Q: What does r²SCAN give for Pd2PtSn (P4/mmm)?
A: The volume is 16 Å³ per atom.

Q: What does PBEsol give for Nb6VZn (No. 139)?
A: The bulk modulus is 175 GPa.

Q: What does r²SCAN give for Li4CuPBrCl (No. 44)?
A: The hole mass (harmonic mean over directions) is 0.848 m_e.

Task: estimate the TM result for InTeS (Cmcm).
Answer: volume 26 Å³ per atom

Q: What does PBEsol give for Ba4SSe3 (Cmmm) (+2.4% biaxial strain in the (100) plane, other dimensions held)?
A: The lowest optical phonon at the zone centre (negative if imaginary) is 54.66 cm⁻¹, the mean electronic relative permittivity is 5.241 and the long-wavelength refractive index (mean over directions) is 2.289.

Experimentally, Sc2S3 (Fddd) has a band gap of 2.8 eV.
Q: What does HSE06 give for Sc2S3 (C2/m)?
A: The calculated band gap is 1.9 eV.

Task: estimate the rigid-ion Morse (force field) result for Sc4TiO8 (No. 12) (+0.75% biaxial strain in the (010) plane) (remark: doubtful: it relaxed to a cell whose proportions differ from the given one's by over 8%).
Answer: energy relative to the unstrained cell 1.120 meV/atom and mean in-plane stress, positive in tension 1.811 GPa

Task: estimate the HSE06 result for HfZrGe2O8 (I-4m2) (+1.6% biaxial strain in the (100) plane).
Answer: calculated band gap 6.1 eV

Task: estimate the HSE06 result for GeSi5 (No. 119) (-2% uniaxial strain along [110]).
Answer: calculated smallest direct gap 1.157 eV

Task: estimate the PET-OMAD-S (machine-learned potential) result for Mg2Hf2Pd (No. 139).
Answer: elastic constant C44 57.78 GPa, Poisson's ratio (Hill average) 0.296, longitudinal speed of sound in a polycrystal 3.627 km/s, transverse speed of sound in a polycrystal 1.953 km/s and elastic Debye temperature 240.0 K

Q: What does PET-MAD-S 1.6 (machine-learned potential) give for BaPb3F8 (No. 221)?
A: The bulk modulus is 72 GPa.

Task: estimate the PBEsol result for Al6P5As (No. 156) (at 1 GPa).
Answer: volume 21 Å³ per atom

Q: What does MACE-MPA-0 (machine-learned potential) give for Rb2MnI4 (No. 139) (-1.5% biaxial strain in the (001) plane)?
A: The volume is 44 Å³ per atom.

In the lab, ScN (Fm-3m) shows a Debye temperature of 721 K.
Q: What does r²SCAN give for cubic ScN?
A: The longitudinal speed of sound in a polycrystal is 10.13 km/s, the transverse speed of sound in a polycrystal is 6.280 km/s and the elastic Debye temperature is 914.2 K.

Task: estimate the WC result for Rb2KInBr4 (P2/m) (+2% uniaxial strain along [001]).
Answer: energy relative to the unstrained cell 0.601 meV/atom and uniaxial stress, positive in tension 0.261 GPa

Q: What does PBEsol give for Ta5Ge (No. 65)?
A: The calculated band gap is 0.0 eV.

Task: estimate the HSEsol result for Pt3Pd3Ag3In2Ga (No. 35).
Answer: volume 16 Å³ per atom

Q: What does HSE06 give for BaGeF6 (No. 166) (on the lattice of BaSiF6)?
A: The calculated smallest direct gap is 8.738 eV.

Q: What does r²SCAN give for Ga2Al2BP5 (R3m)?
A: The lattice constant a is 3.743 Å, the lattice constant c is 46.25 Å, the density is 3.187 g/cm³ and the mean distance to the nearest neighbour is 2.246 Å.

Q: What does vdW-DF-cx give for BeHg3S2Se2 (Fmm2) (-2% biaxial strain in the (001) plane)?
A: The volume is 24 Å³ per atom.

Task: estimate the r²SCAN result for Ba2IrH5 (No. 107).
Answer: mean electron mass 1.34 electron masses

Experiment gives Cu3N (Pm-3m) a volume of 13.87 Å³/atom (diffraction).
Task: estimate the r²SCAN result for Cu3N (P6322).
Answer: volume 11 Å³ per atom

Q: What does evGW@r2SCAN give for LaYO3 (P-3m1) (at 5 GPa)?
A: The calculated smallest direct gap is 6.151 eV.

Q: What does vdW-DF-cx give for Zr2TiS5Se (No. 8) (remark: doubtful)?
A: The mean electron mass is 0.62 electron masses.